DFT results

| Formula | Symmetry | System | Theory | Remark | Result |
|---|---|---|---|---|---|
| ordered Ge0.25Si0.75(0001) surface | P-3m1 | - | r²SCAN | - | E_surf 1.32 J m⁻² |
| Ga7MoSi8O28 | P1 | - | r²SCAN | - | E_form -2.52 eV atom⁻¹ |
| Cs2SiF6 | Fm-3m | (111) surface | r²SCAN | - | E_vac − E_VBM 7.82 eV |
| CsScTe2 (cesium scandium telluride) | P6_3/mmc | elements: metals | r2SCAN+rVV10 | - | ΔE for the lowest-energy site swap of two unlike atoms 4.12 eV |
| Li2WO4 (lithium tungsten oxide) | Fd-3m | (210) face | r²SCAN | perhaps lowered by a distortion | E_surf 0.59 J m⁻² |
| L10 PtZn | P4/mmm | - | PBEsol | - | E_form -0.57 eV atom⁻¹ |
| Ba2Cd3Mo3O18Sr4 | P-3 | - | HSE06 | - | calculated bandgap energy 3.78 eV |
| W2Os3Ir3 | P21/m | (001) surface | RPBE | on (001), next to Os and W | RPBE energy of N2 fragments coadsorbed on neighboring sites 0.89 eV |
| O4SbV | P2_1/m | - | r2SCAN+D4 | - | E_form -2.10 eV atom⁻¹ |
| VCo3Si6 (vanadium cobalt silicide) | P-4c2 | - | r²SCAN | - | density 5.34 g/cm3; signed distance to the hull of all other phases (positive above) 297 meV/atom; crystal binding energy relative to isolated atoms 4.84 eV atom⁻¹; DOS(EF) 0.27 per eV per atom |
| F2Li2Mg5N3O5Ti3 | P4/mmm | - | r2SCAN+rVV10 | - | E_form -2.73 eV atom⁻¹ |
| Rb2In3Re5O20 (rubidium indium rhenium oxide) | I-4 | - | r²SCAN | - | density 5.41 g/cm3; signed distance to the hull of all other phases (positive above) 117 meV/atom; crystal binding energy relative to isolated atoms 5.21 eV atom⁻¹ |
| Ba2InO6Sb(210) surface | Fm-3m | - | r²SCAN | - | E_surf 1.33 J m⁻² |
| AsFeO4 | P-1 | - | r2SCAN+U+rVV10 | - | incompressibility 39 GPa |
| PbF3 (lead fluoride) | P-31c | - | HSE06+D3 | - | atomic volume 19.1 Å3/atom |
| GeO6Si2(100) surface | Pnma | against: GaAs | band alignment (HSE06, as a correction to r2SCAN+rVV10) | - | HSE06 CBO vs. GaAs at the lowest-energy facet 0.10 eV; HSE06 hole injection barrier from GaAs at the lowest-energy surface 4.45 eV; barrier height min(Φe, Φh) from GaAs at the HSE06 level 0.10 eV |
| NiNb3F18 (nickel niobium fluoride) | P-3c1 | - | r2SCAN+rVV10 | - | magnetic moment per atom 0.05 μB/atom |
| Mg2Sn5Se12 (magnesium tin selenide) | P2/m | - | r²SCAN | - | atomic volume 26.7 Å3/atom |
| Be2AlSbTe2 | Pmmm | (011) surface | r2SCAN+rVV10 | - | E_vac − E_VBM 5.04 eV |
| CaRh4As2 (calcium rhodium arsenide) | P4_2/mnm | - | r²SCAN | - | magnetic moment per atom 0.00 μB/atom |
| Ca3Mg3O12Te2 | Ia-3d | ion: Mn2+, site: Ca | a hybrid's calculation of manganese's light (HSE06 ΔSCF on r2SCAN+U's structure, scaled to measurement) | - | luminescence energy of divalent manganese 2 eV |
| Ni-Ir compound Ni13Ir3 | Amm2 | - | r²SCAN | - | density 12.21 g/cm3; signed distance to the hull of all other phases (positive above) 27 meV/atom; crystal binding energy relative to isolated atoms 5.10 eV atom⁻¹; DOS(EF) 1.18 per eV per atom |
| La-Ni-Bi compound La4NiBi2 | I-42d | (211) face, treated as non-magnetic | PBEsol | - | E_surf 0.82 J m⁻² |
| BaKNiO6U | P4/nmm | - | HSE06 | - | calculated bandgap energy 1.79 eV |
| LaI2Cl | Cmcm | - | r2SCAN+rVV10 | - | atomic volume 36.3 Å3/atom |
| Ba2GaTaO6 (barium gallium tantalum oxide) | P6_3mc | - | r²SCAN | - | magnetic moment per atom 0.00 μB/atom |
| ordered Sr2FeW0.2Mo0.8O6 | P-1 | - | r2SCAN+U | - | E_form -2.58 eV atom⁻¹ |
| Al3NiO12TiY3 | Ia-3 | - | r²SCAN | - | elastic shear modulus 93 GPa; modulus of elasticity in tension 237 GPa |
| GeHg4Mg11Te16 | P1 | - | HSEsol | - | atomic volume 33.0 Å3/atom |
| AuInO2 | P63/mmc | - | r²SCAN | with spin-orbit coupling | signed distance to the hull of all other phases (positive above) 41 meV/atom |
| Ti4GaGe3Sb3Te | P4/nmm | - | r²SCAN | - | E_form -0.46 eV atom⁻¹ |
| Ba-Pd-Au compound Ba2PdAu2 | Cmcm | - | r²SCAN | - | atomic volume 29.7 Å3/atom |